- cubic YMn₄Co₃O₁₂ [Im3̄, no. 204]: PBE+U magnetization M 1.10 Bohr magnetons per atom
- cubic perovskite CsCdF3 [Pm-3m], +3% biaxial strain in the (111) plane, other dimensions held: DFT (r2SCAN) E(ε) − E(0) 12.19 meV atom⁻¹, ⟨σ$_{∥}$⟩ (tension positive) 3.792 GPa
- zinc-blende TaC, under 3 GPa: DFT-PBEsol mean density of states in a window of roughly ±0.2 eV centred on E$_{F}$ 0.355 states/eV per atom, mean carrier speed at the Fermi energy 7.032 10⁵ m/s, G$_{VRH}$ 81.71 GPa, Young's modulus E in the Hill approximation 221.1 GPa, enthalpy relative to the rock-salt phase 663.7 meV atom⁻¹; vs measured: TaC (Fm-3m) at ambient pressure: shear modulus 221 GPa, Young's modulus 560 GPa
- MgCdZn$_{2}$Te$_{4}$ [Pm]: DFT-PBEsol (remark: without LO-TO splitting) highest optical phonon frequency at Γ 266 1/cm
- HfZrTi$_{2}$O$_{8}$ [C222], +2% equibiaxial strain in (100): GLLB-SC (remark: doubtful) electron band mass 1.13 m₀
- body-centered cubic Ta: PET-OMAD-S (machine-learned potential) G$_{VRH}$ 25.76 GPa, Young's modulus E in the Hill approximation 73.71 GPa, stiffness matrix element C11 205.3 GPa, stiffness matrix element C12 163.4 GPa, stiffness matrix element C44 29.55 GPa, VRH Poisson's ratio 0.431; vs measured: shear modulus 70 GPa, Young's modulus 186 GPa (body-centered cubic, 298 K), C11 267 GPa (bcc, single crystal, 298 K), C12 161 GPa (single crystal, 300 K), C44 82.6 GPa (cubic, single crystal, 298 K), Poisson's ratio 0.35 (annealed)
- ZnAl$_{2}$O$_{4}$, atomically thin sheet: DFT-PBEsol min. optical phonon freq. at Γ (imag. as negative) 66.73 1/cm
- SrO2 [I4/mmm]: DFT-PBE atomic volume 14.5 Å^3/atom; vs measured: volume 13.76 Å³/atom (diffraction)
- γ-Si$_{3}$N$_{4}$, +0.8% equibiaxial strain in (110): BLYP electron band mass 0.39 m₀; vs measured: Si3N4 (amorphous): electron mass 0.5 m_e (film, approximate value)
- Ta$_{4}$Al$_{3}$Ru [Im-3m]: DFT-PBEsol mean density of states in a window of roughly ±0.2 eV centred on E$_{F}$ 0.925 states/eV per atom
- LiLaAg$_{2}$ [P4/mmm], +1.6% [110] uniaxial strain: DFT-PBE atomic volume 23.9 Å^3/atom
- VAlO$_{3}$ [R32]: DFT (r2SCAN) mean density of states in a window of roughly ±0.2 eV centred on E$_{F}$ 0.518 states/eV per atom, spin polarization near the Fermi level 100 %, largest atomic spin magnetic moment 1.871 Bohr magnetons